Simulation summary

According to r2SCAN+U, Cs2Cu3MnF12 (No. 166) has a net magnetization of 0.00 μB/atom.
At the r2SCAN meta-GGA level, MnAgAl2 (No. 123) shows a net magnetization of 0.00 μB/atom.
According to r2SCAN meta-GGA, HfTiFe2 (No. 63) has a net magnetization of 0.00 μB/atom.
At the r2SCAN+rVV10 level, Ta2NbTe4Se2 (No. 156) shows a net magnetization of 0.00 μB/atom.
At the r2SCAN+U level, Zn4Ni5Te3O18 (No. 15) shows a net magnetization of 0.00 μB/atom.
At the r2SCAN meta-GGA level, Ba2YbNbO6 (barium ytterbium niobate) (No. 225) shows a net magnetization of 0.10 μB/atom.
At the r2SCAN+U+rVV10 level, CoCl2·2H2O (No. 12) shows a net magnetization of 0.00 μB/atom. In the lab, it shows a saturation moment per atom of 0.3333 μB (in a saturating field, 4 K, magnetization).
At the r2SCAN+rVV10 level, NpHf2Se6 (No. 12) shows a net magnetization of 0.00 μB/atom.
At the r2SCAN+U level, MnSb2O6Se (C2/c) shows a net magnetization of 0.00 μB/atom.
At the r2SCAN+U+rVV10 level, CuMg2Cl6 (C2/m) shows a net magnetization of 0.00 μB/atom.
At the r2SCAN meta-GGA level, YFe5Ga7 (No. 44) shows a net magnetization of 0.89 μB/atom.
According to r2SCAN meta-GGA, Ba2CrPaS6 (No. 14) has a net magnetization of 0.00 μB/atom.
At the r2SCAN+U level, PuTa3O10 (No. 70) shows a net magnetization of 0.21 μB/atom.
At the r2SCAN+U level, Ca5Co2Sc2O12 (No. 5) shows a net magnetization of 0.00 μB/atom.
At the r2SCAN meta-GGA level, ScMn4Ga8 (No. 139) shows a net magnetization of 0.78 μB/atom.
According to r2SCAN+U+rVV10, NaTlCo2Cl8 (No. 2) has a net magnetization of 0.00 μB/atom.